Computed values

* YAu2Sn2 in No. 129: PET-OMat-S (machine-learned potential) formation energy per atom -0.48 eV atom⁻¹
* HfTiAsB in P63mc: PBEsol+DMFT computed Eg 0.00 eV
* Y2HfZrRh12 in No. 139: DFT-PBEsol DOS within ~0.4 eV of EF 0.942 states/eV per atom
* Ti4ZnSiC2 in No. 187: r2SCAN+SOC mean atomic volume 13.3 A^3/atom
* BaCaRu2O6 in No. 31: DFT-PBEsol DOS within ~0.4 eV of EF 0.813 states/eV per atom
* Cs3TaSe4 in No. 121: DFT (LDA) mean atomic volume 46.0 A^3/atom
* MoFe2B4 in Immm, +1% biaxial strain in the (001) plane: DFT-r2SCAN mean atomic volume 8.4 A^3/atom [lab value: unstrained MoFe2B4 (Immm): volume 8.47 Å³/atom (diffraction)]
* YLu5Ru4Ni2 in No. 139: BEEF-vdW formation energy per atom -0.47 eV atom⁻¹